fluorite-type SnO2 (Fm-3m, #225) / r²SCAN / cell volume per atom: 10.8 Å³ per atom; vs expt.: SnO2 (P42/mnm): volume 11.91 Å³/atom (diffraction)
hexagonal Hf2AgN (P63/mmc, #194) / HSE12+SOC / cell volume per atom: 16.2 Å³ per atom
tetragonal CoSiGe (P4/nbm, #125), (2,2) superlattice / GGA-PBEsol / cell volume per atom: 12.7 Å³ per atom
tetragonal GeO2 (I41/amd, #141) / LDA / cell volume per atom: 10.3 Å³ per atom; vs expt.: GeO2 (P42/mnm): volume 9.21 Å³/atom (diffraction)